Calculated properties

Calculations on BaMg3Se4 in Pm-3m with BLYP yield a calculated bandgap energy of 0.69 eV.

Calculations on Sc2IrSn in P4/mmm with LDA yield a calculated bandgap energy of 0.00 eV.

With PBEsol+DMFT, we obtain for Zn3Co6Si2Ge in Cmmm a calculated bandgap energy of 0.00 eV.

With MS-B86bl, we obtain for TiSi in Fm-3m a calculated bandgap energy of 0.00 eV. Measurements on TiSi (Pnma) find a band gap of 0 eV (metallic, no gap).

With HISS, we obtain for chalcopyrite-type CuPN2 (-3.6% uniaxial strain along [001], other dimensions held) a calculated bandgap energy of 3.89 eV.

Calculations on W4S3Se5 in P3m1 (+2.4% biaxial strain in the (0001) plane) with HSE06+D3(BJ) yield a calculated bandgap energy of 0.51 eV.

With HSE06, we obtain for cubic TaKO3 a calculated bandgap energy of 3.50 eV. In experiments on it, the band gap is 3.5 eV (perovskite).

Calculations on B2PSb in R3m with r2SCAN yield a calculated bandgap energy of 0.52 eV.

Calculations on CdRbP in P63/mmc (on the lattice of KCdP) with HSE06 yield a calculated bandgap energy of 1.10 eV.

With r2SCAN+SOC, we obtain for ErCoAg in Imma a calculated bandgap energy of 0.00 eV.

With M06-SX, we obtain for M'-TaGdO4 a calculated bandgap energy of 6.25 eV.

With HSE06, we obtain for SiC in Imm2 a calculated bandgap energy of 1.18 eV. Measurements on SiC (6H, P63mc) find a band gap of 3.02 eV.

Calculations on Cu3CdO4 in R3m with HSE06 yield a calculated bandgap energy of 0.00 eV.

With LDA, we obtain for ZnCs2F5 in P4/mmm (+2% biaxial strain in the (001) plane) a calculated bandgap energy of 0.00 eV.

Calculations on BiSn6Au3Sb2 in C2/m with HSE06 yield a calculated bandgap energy of 0.00 eV.

Calculations on MgRbAsBrCl5 in P1 with HSE06 yield a calculated bandgap energy of 4.36 eV.

Calculations on Bi2O2Te in I4/mmm with HSE06 yield a calculated bandgap energy of 0.28 eV.

Calculations on NiTi2La in P4/mmm (on the lattice of LaSc2Ni) with r2SCAN+rVV10 yield a calculated bandgap energy of 0.00 eV.

Calculations on Cu2Mg2AsP in Imma with PBEsol yield a calculated bandgap energy of 0.00 eV.

Calculations on LaTlTe2 in R3m (on the lattice of KLaTe2) with PBEsol yield a calculated bandgap energy of 0.97 eV.

With r2SCAN, we obtain for Mn3HgSeTe3 in P3m1 (on the lattice of HgZn3SeTe3) (remark: doubtful: the gap is so narrow that the bands may be crossed or inverted) a calculated bandgap energy of 0.14 eV.

With r2SCAN, we obtain for Na2H6PtO6 in P-3 a calculated bandgap energy of 3.07 eV.

Calculations on ZnCuIr2 in C2/m with PBEsol yield a calculated bandgap energy of 0.00 eV.

With r2SCANh, we obtain for BSb in P42/mnm a calculated bandgap energy of 1.18 eV.

Calculations on Zn2MgO3 in Cmc21 with r2SCAN+SOC yield a calculated bandgap energy of 1.91 eV. In the lab, Zn2MgO3 (alloy, P63mc) shows a band gap of 3.99 eV (film, optical transmission).

With HSE06, we obtain for Ta2Ti3C2N3 in P3m1 (on the lattice of Ta2Mo3C2N3) a calculated bandgap energy of 0.00 eV.

Calculations on AgCuFr2O4 in Amm2 (+3% uniaxial strain along [100], other dimensions held) with MN12-L yield a calculated bandgap energy of 1.55 eV.

With HSE06@PBE, we obtain for BeLiAs in P4/nmm (+3% biaxial strain in the (100) plane) a calculated bandgap energy of 1.46 eV.

With r2SCAN, we obtain for BaNi2Si2N in I4/mmm a calculated bandgap energy of 0.00 eV.

With PBEsol, we obtain for Sr6SiGeO2 in Imm2 (at 0.5 GPa) (remark: doubtful: the gap is so narrow that the bands may be crossed or inverted) a calculated bandgap energy of 0.06 eV.

With HSE06+D3(BJ), we obtain for MgZnPb2Br8 in C2/m (-4.5% uniaxial strain along [010], other dimensions held) a calculated bandgap energy of 3.09 eV.

With PBEsol, we obtain for CoVAs in P4/nmm a calculated bandgap energy of 0.00 eV.